DFT results

At the r²SCAN+rVV10 level, Ba3CaTi4O12 [No. 107] shows a net magnetization of 0.00 μ_B/atom. According to r²SCAN, Fe2Ni3(11-2) [No. 12] has an energy of hydrogen adsorption with the regularized-restored SCAN (r²SCAN) functional of -0.59 eV, an E_ads of CH3 (r2SCAN) of 0.31 eV and a r2SCAN adsorption energy of H relative to that of CH3 of -0.91 eV. According to r²SCAN, weberite strontium pyroantimonate has a bulk modulus of 149 GPa. According to HSE, La24GaAl7O48 [No. 8] has a computed band gap of 5.80 eV. At the r²SCAN+D4 level, TiTe5 [No. 63] (orbitals: Te Ti) shows an IP of the freestanding monolayer of 4.40 eV, a vacuum potential step across an isolated monolayer of 0.00 eV, a computed E_g(monolayer) − E_g(bulk) of 0.00 eV, an isolated-layer net areal moment density m/A of 0 μB per nm² and an exfoliation energy of 14.4 meV Å⁻². At the r²SCAN level, Ta4Ir [No. 87] shows a modulus of rigidity (G) of 84 GPa and an elastic modulus of 225 GPa. At the r²SCAN level, Co2AlSi2 [No. 164] shows a net magnetization of 0.00 μ_B/atom. At the r²SCAN+U level, the (100) surface of MnV2O5 [Cmcm] shows a γ_surf of 0.96 J/m². According to r²SCAN, Ba3SiO5 [I4/mcm] has a theoretical density of 5.75 g cm⁻³, a ΔE vs. competing phases of -5 meV/atom and an atomisation energy per atom of 5.93 eV/atom. According to r²SCAN, the v_V[0] defect in tetragonal lanthanum vanadate [No. 141] (under vanadium-rich conditions) has a formation energy of 13.47 eV. According to r²SCAN+rVV10, the (141) surface of Na2CdS2 [Ibam] has a γ_surf of 0.49 J/m². According to r²SCAN, Cu3Au-type CrPt3 (remark: the magnetic order is undecided) has a net magnetization of 0.00 μ_B/atom. In the lab, it shows a saturation moment per atom of 0.63 μB (spontaneous magnetization). At the r²SCAN level, Pr2MgIr2(112) [No. 71] shows an E_vac − E_F of 3.21 eV. According to r²SCAN+rVV10, the (100) surface of Ba(SCN)2 [C2/c] (remark: about 0.4 eV less on a face of like energy) has a semi-local DFT electron affinity (EA) of 2.53 eV and a depth of the valence band maximum below the vacuum level in semilocal DFT of 6.84 eV. At the HSE level, AgCd2GaO4 [No. 121] shows a computed band gap of 1.09 eV. According to r²SCAN+D4, TiS5 [No. 63] has a theoretical density of 2.82 g cm⁻³, a ΔE vs. competing phases of 105 meV/atom and a DOS(E_F) of 0.00 per eV per atom.